{"formula": "RaPtBr6 (radium platinum bromide)", "sg": "R-3m", "xc": "r2SCAN", "remark": "without LO-TO splitting", "highest zone-center phonon frequency [cm⁻¹]": 216}
{"formula": "Y2ZrN3", "sg": "P-3m1", "xc": "PET-OMAD-S (machine-learned potential)", "remark": "without LO-TO splitting", "highest zone-center phonon frequency [cm⁻¹]": 509}
{"formula": "CaNiAsN", "sg": "P4/nmm", "xc": "HSE06", "remark": "without LO-TO splitting", "highest zone-center phonon frequency [cm⁻¹]": 819}
{"formula": "VTi2SiC4", "sg": "P3m1", "case": "uniaxial strain ε = -1.5% along [11-20]", "xc": "GFN1-xTB (tight binding)", "remark": "without LO-TO splitting", "highest zone-center phonon frequency [cm⁻¹]": 759}
{"formula": "CaY3Pt4Zn2 intermetallic", "sg": "C2", "xc": "PBEsol", "remark": "without LO-TO splitting", "highest zone-center phonon frequency [cm⁻¹]": 232}
{"formula": "Cd3Zn2SeTe4", "sg": "I-4m2", "xc": "SG4", "remark": "without LO-TO splitting", "highest zone-center phonon frequency [cm⁻¹]": 192}
{"formula": "PbHg4SeTe4", "sg": "R3m", "xc": "r2SCAN", "remark": "without LO-TO splitting", "highest zone-center phonon frequency [cm⁻¹]": 140}
{"formula": "CaRhNiSi2", "sg": "I-4m2", "case": "-1.2% uniaxial strain along [110]", "xc": "r2SCAN", "remark": "without LO-TO splitting", "highest zone-center phonon frequency [cm⁻¹]": 383}
{"formula": "CaPtPb2O6 (calcium platinum lead oxide)", "sg": "Cmmm", "case": "uniaxial strain ε = +1.5% along [100]", "xc": "HSE06", "remark": "without LO-TO splitting", "highest zone-center phonon frequency [cm⁻¹]": 651}
{"formula": "kesterite Cu2ZnSnSe4", "sg": "I-4", "xc": "PET-OMat-S (machine-learned potential)", "remark": "without LO-TO splitting", "highest zone-center phonon frequency [cm⁻¹]": 210, "experiment": "highest zone-centre phonon = 236 cm⁻¹ (powder, Raman)"}
{"formula": "Ga4AlAs3Sb2", "sg": "R3m", "case": "(10-10) biaxial strain, ε = +2.4%", "xc": "PET-OMAD-S+D3(BJ) (machine-learned potential)", "remark": "without LO-TO splitting", "highest zone-center phonon frequency [cm⁻¹]": 350}
{"formula": "YGe2 (yttrium germanide)", "sg": "I4/mmm", "xc": "HSE03", "remark": "without LO-TO splitting", "highest zone-center phonon frequency [cm⁻¹]": 295}
{"formula": "WPt2Cu intermetallic", "sg": "P4/mmm", "xc": "PBEsol", "remark": "without LO-TO splitting", "highest zone-center phonon frequency [cm⁻¹]": 221}
{"formula": "InGa4As2Sb3", "sg": "Imm2", "xc": "r2SCAN", "remark": "without LO-TO splitting", "highest zone-center phonon frequency [cm⁻¹]": 250}
{"formula": "PtNO2F6", "sg": "Cmmm", "xc": "r²SCAN+D3(BJ)", "remark": "without LO-TO splitting", "highest zone-center phonon frequency [cm⁻¹]": 2446}
{"formula": "In2C3N6", "sg": "C2/m", "case": "uniaxial strain ε = +1.5% along [100]", "xc": "r2SCAN", "remark": "without LO-TO splitting", "highest zone-center phonon frequency [cm⁻¹]": 2119}
{"formula": "MgCd4SSe4", "sg": "Imm2", "xc": "r2SCAN", "remark": "without LO-TO splitting", "highest zone-center phonon frequency [cm⁻¹]": 323}
{"formula": "Ag2Al2STeSe2", "sg": "C2", "xc": "PBEsol", "remark": "without LO-TO splitting", "highest zone-center phonon frequency [cm⁻¹]": 405}
{"formula": "Sc4InN5 (scandium indium nitride)", "sg": "I4/m", "xc": "r2SCAN", "remark": "without LO-TO splitting", "highest zone-center phonon frequency [cm⁻¹]": 561}
{"formula": "Ti2TaC2", "sg": "C2/c", "xc": "MACE-MPA-0 (machine-learned potential)", "remark": "without LO-TO splitting", "highest zone-center phonon frequency [cm⁻¹]": 628}
{"formula": "MgCdTe2", "sg": "P4/mmm", "xc": "HSE06", "remark": "without LO-TO splitting", "highest zone-center phonon frequency [cm⁻¹]": 137}
{"formula": "KHI2", "sg": "I4/mcm", "case": "(001) biaxial strain, ε = +1.5%", "xc": "PET-OMat-S (machine-learned potential)", "remark": "without LO-TO splitting", "highest zone-center phonon frequency [cm⁻¹]": 754}
{"formula": "Ba2Zn4Al2SiGe", "sg": "Amm2", "case": "uniaxial strain ε = -2.25% along [001]", "xc": "PBEsol", "remark": "without LO-TO splitting", "highest zone-center phonon frequency [cm⁻¹]": 354}
{"formula": "tetragonal platinum(II) sulfide", "case": "under +0.75% shear between [110] and [001]", "xc": "PBEsol", "remark": "without LO-TO splitting", "highest zone-center phonon frequency [cm⁻¹]": 477}